Simulation summary

Crystal	Space group	System	Method	Average volume per atom [A^3/atom]	lab value
ReCrO4	Immm, No. 71	+1.5% uniaxial strain along [001]	PBE	10.6	unstrained ReCrO4 (C2/m): volume = 10.23 Å³/atom (diffraction)